Crystal	Symmetry	Case	Method	Result
CoNbO4	I41md	-	derived from a Pourbaix diagram (r²SCAN+U, with tabulated energies of ions and oxides)	largest thermodynamic driving force for aqueous decomposition at pH 0 over the 1.23 to 1.8 V potential window, normalized per Co atom 1.05 eV
rhombohedral silver bismuth diselenide	-	-	HSE06	net magnetization 0.00 Bohr magnetons per atom
EuGa₂Te₄	I422	-	PBE	heat of formation -0.71 eV per atom
DyPt₂B	P6₂22	-	PBE	volume per atom 16.5 A^3/atom
Ba₂CaSi₂O₇	P-42₁m	-	r2SCAN	calculated density 4.05 g/cm³; formation energy with respect to competing phases 21 meV/atom; E_coh 6.21 eV per atom
BaReIr₅P₂	I4/mmm	ISPIN = 1	r2SCAN	heat of formation -0.61 eV per atom
Mg2HgF6	P-31m	-	r2SCAN	heat of formation -3.06 eV per atom
TlAgTe	Pnma	-	HSEsol	calculated energy gap 0.83 eV